Formula; Space group; System; Functional; Remark; Result; experimental value
LuIn3; Pm-3m; -; GGA-PBE; -; cell volume per atom 24.5 A^3/atom; volume = 23.59 Å³/atom (diffraction)
PdNiSn2; Pmc2_1; [010] axis strained uniaxially by +1.5%; GGA-PBEsol; -; cell volume per atom 17.8 A^3/atom; -
ZrS2; P-3m1; biaxial ε∥ = -0.75%, (0001) plane; PET-OMat-S+D3(BJ) (machine-learned potential); -; cell volume per atom 21.6 A^3/atom; -
AuCuSn2; P-6m2; biaxial ε∥ = -0.8%, (0001) plane; RPBE; -; DOS within ~0.2 eV of EF 0.356 states/eV per atom; -
SnSi2Ge3; I-4m2; biaxial ε∥ = +1%, (001) plane; GGA-PBE; -; cell volume per atom 24.7 A^3/atom; -
WMoTe4; P-6m2; -; PET-MAD-S 1.6+D3(BJ) (machine-learned potential); -; "G_Hill 20.95 GPa; isotropic Young's modulus in the Voigt–Reuss–Hill (VRH) scheme 52.45 GPa; c11 119.2 GPa; c12 25.80 GPa; c13 9.50 GPa; c33 39.15 GPa"; -
2H-SiC; P6_3mc; biaxial ε∥ = -0.75%, (0001) plane; GGA-PBE; -; conduction-band effective mass 0.36 m_e; unstrained SiC (α, P63mc): electron mass = 0.6 m_e (averaged effective mass)
MgCdSe2; P3m1; cell parameters taken from MgZnSe2; GGA-PBEsol; -; calculated Eg^dir 1.572 eV; -
Hf4ZrSe10; P-3m1; -; HSE06@PBE; -; calculated band-gap energy 1.20 eV; -
Si4C3Ge; Amm2; [010] axis strained uniaxially by +0.8%; r²SCAN; -; calculated band-gap energy 0.00 eV; -
Rb2LiV3F12; R-3m; -; PBE+U; -; maximum local spin moment 1.900 μ_B; -
ZnBi2TiO6; P4/mmm; -; GGA-PBE; -; "density 8.425 g/cc; average nearest-neighbour interatomic distance 2.092 Å; lattice parameter a 3.917 Å; lattice parameter c 8.059 Å; min. NN distance for Bi 2.652 Å"; -
Ga5AlSb6; P3m1; at 1.5 GPa; GGA-PBE; doubtful: the gap is so narrow that the bands may be crossed or inverted; calculated Eg^dir 0.070 eV; -
SnPbGeSi3N8; Pm; biaxial ε∥ = +2%, (001) plane; HSE06@PBE; -; calculated Eg^dir 2.358 eV; -
RhPt2; P-3m1; biaxial ε∥ = +2.25%, (0001) plane; GGA-PBE; -; "lattice parameter a 2.840 Å; lattice parameter c 6.652 Å; density 17.63 g/cc; average nearest-neighbour interatomic distance 2.732 Å; minimum first-shell coordination distance d_min of Rh 2.732 Å; first-shell Rh bond distance (max.) 2.840 Å"; -
B2NP; P-6m2; -; vdW-DF2; -; compression modulus 80 GPa; -
rock-salt EuS; -; -; GGA-PBE; -; "avg. Fermi velocity vF 1.458 10⁵ m/s; maximum local spin moment 6.564 μ_B"; -
Hf3ZrSe4Te4; -; sheet, under an in-plane biaxial strain of +3%; r²SCAN; doubtful; E_vac − E_CBM 4.73 eV; -
spinel CdAl2O4; Fd-3m; [001] axis strained uniaxially by +1.6%; PBEsol+D3(BJ); -; calculated Eg^dir 2.689 eV; -
KCl; Fm-3m; at 3 GPa; PET-OMat-S+D3(BJ) (machine-learned potential); -; cell volume per atom 27.3 A^3/atom; KCl (Fm-3m) at ambient pressure: volume = 30.94 Å³/atom (diffraction)
VCuI2F; C2/m; at p = 6 GPa; rev-vdW-DF2+U; doubtful: differences from other cells or methods may come from unequal k-meshes, smearings or other settings; maximum local spin moment 2.622 μ_B; -
Ta3NbO10; Pm; biaxial ε∥ = -3.6%, (001) plane; GGA-PBEsol; doubtful; conduction-band effective mass 0.82 m_e; -
CaAg2GeO4; I-42m; [100] axis strained uniaxially by +2.4%; GGA-PBEsol; -; "elastic strain energy 1.011 meV per atom; σ_uniaxial (tensile > 0) 0.964 GPa"; -
WReS2Se2; Pm; +4.5% biaxial strain in the (001) plane, other dimensions held; r²SCAN; -; calculated band-gap energy 0.00 eV; -